Compound & Space group & System & Functional & Remark & Result & expt. \\
\hline
GaLa$_2$Ni$_2$ & C2/c & (010) facet, thickness t = 11.0 Å & vdW-DF-C09 & - & density of states within about 0.2 eV of the Fermi energy 0.841 states/eV per atom & - \\
IrRuScZr & F-43m & (110) facet, thickness t = 4.5 Å & optB88-vdW & - & density of states within about 0.2 eV of the Fermi energy 0.474 states/eV per atom & - \\
ZnCdAs2O7 & P1 & - & r2SCAN0 & doubtful: it includes the strain energy of another functional's geometry & mixing energy relative to Zn$_2$As$_2$O$_7$ and Cd$_2$As$_2$O$_7$ in the P-1 structure -1.286 meV per atom & - \\
ordered Sc$_2$S$_{0.5}$Te$_{2.5}$ & C2/m & - & DFT (LDA) & doubtful: it includes the strain energy of another functional's geometry & E$_f$ -1.27 eV atom⁻¹ & - \\
BCo$_2$ & I4/mcm & P dopant on a B site, P doping level: 12.5% & DFT-r2SCAN & - & a-axis length 4.962 Å; c-axis length 4.310 Å; average distance from the dopant site to its 10 nearest neighbors 2.203 Å; volumetric strain based on volume per atom 2.869 % & - \\
NaLi5Te2F2 & I4/mmm & - & WC & - & polycrystalline shear wave velocity 2.893 km/s; elastic Debye temperature θ$_D$ 379.4 K & - \\
O$_{12}$ReSc$_6$ & R-3 & neutral missing Sc atom, supercell of 38 atoms & DFT-HSE06 & - & computed maximum gap around the Fermi energy 1.905 eV; computed electronic gap between occupied and empty levels 1.905 eV; net magnetic moment of the simulation cell (spin only) 1 μ_B & - \\
Fe$_{13}$Ge$_3$ & Pm-3m & Ru dopant on a Ge site, 1 out of 6 & DFT-PBEsol & - & density of states within about 0.4 eV of the Fermi energy 0.967 states/eV per atom; spin polarization near the Fermi level -0.33 %; net magnetic moment of the simulation cell (spin only) 52.64 μ_B; highest spin magnetic moment among all atomic sites 2.447 μ_B & - \\
Ag$_4$NiSc$_5$ & - & (110) film, roughly 9 angstroms thick, using the ordered phase's crystallographic axes, outermost silver atoms replaced by gold & DFT-PBEsol & - & average distance from each atom to its closest neighbor 2.723 Å; geometric thickness (center to center of the outermost atoms) 7.269 Å; d$_{NN}$ between a substituted site and the rest of the film 2.723 Å & - \\
Sr2LuNbO6 & P21/c & (010) surface, 5.8 Å film & r2SCAN+D3(BJ) & - & computed bandgap 3.47 eV & - \\
Pt$_3$Sc$_2$Ti$_3$Y & Amm2 & - & DFT-r2SCAN & - & average distance between Y and its 15 nearest neighbours 3.238 Å & - \\
Pt$_2$Si & P31m & Ta dopant on a Pt site (4-fold site), 1 out of 18 & DFT-HSE06 & - & density of states within about 0.4 eV of the Fermi energy 0.239 states/eV per atom & - \\
MoSSe & Pmmn & - & HSE06+D3 & - & computed bandgap 1.44 eV & MoSSe (P3m1): optical gap 1.68 eV (film, 1 layer, photoluminescence) \\
Br$_3$KTl$_2$ & Immm & - & DFT-PBEsol & doubtful & electron effective mass 0.53 m0 & - \\
TiMnCo2 & P4/mmm & - & DFT-r2SCAN & doubtful & net spin moment 1.25 μB/atom & - \\
HfS$_5$Se$_3$Sn$_3$ & Pm & sheet, layer count 2 & PET-MAD-S 1.6+D3(BJ) (machine-learned potential) & - & cleavage energy 0.32 J/m^2 & - \\
pyrite-type GeN2 & Pa-3 & C substituting for Ge, 1 in 16 & DFT (LDA) & - & ΔE$_{sub}$ 5.61 eV & - \\
AlOSr$_3$ & Pm-3m & - & MACE-MPA-0 (machine-learned potential) & - & G$_H$ 29.12 GPa; E$_{VRH}$ 69.97 GPa; C$_{11}$ 65.57 GPa; C$_{12}$ 25.84 GPa; C$_{44}$ 37.62 GPa; Γ-point frequency of the computational cell's topmost phonon branch 207.6 cm^-1 & - \\
Mg3Ag2Ga9 & C2/m & (100) surface, 12.0 Å film & N12 & doubtful & density of states within about 0.2 eV of the Fermi energy 0.353 states/eV per atom & - \\
Pt2CuAl & I4/mmm & (100) surface, 6.0 Å film & DFT-HSE06 & doubtful: it includes the strain energy of another functional's geometry & surface energy per unit area 1.93 J/m^2 & - \\
B$_{12}$Np & Fm-3m & (001) facet, thickness t = 7.4 Å & DFT-PBEsol & - & average distance from each atom to its closest neighbor 1.743 Å; film thickness measured between the outermost atomic centers 5.952 Å; minimum nearest-neighbour distance 1.628 Å & - \\
HfSnSe2Te2 & P-3m1 & V substituting for Hf, 1 in 4 & r2SCAN+rVV10 & - & density of states within about 0.4 eV of the Fermi energy 0.236 states/eV per atom; spin polarization near the Fermi level 41.91 %; highest spin magnetic moment among all atomic sites 2.009 μ_B & - \\
ErPd2Sn & - & (110) film, thickness of about 9 Å, with substitution of the outermost Er by La & DFT-PBEsol & - & vacuum work function 2.75 eV & - \\
orthorhombic CaVO3 & Pnma & (100) surface, 10.6 Å film & DFT-HSE06 & - & highest spin magnetic moment among all atomic sites 1.431 μ_B & - \\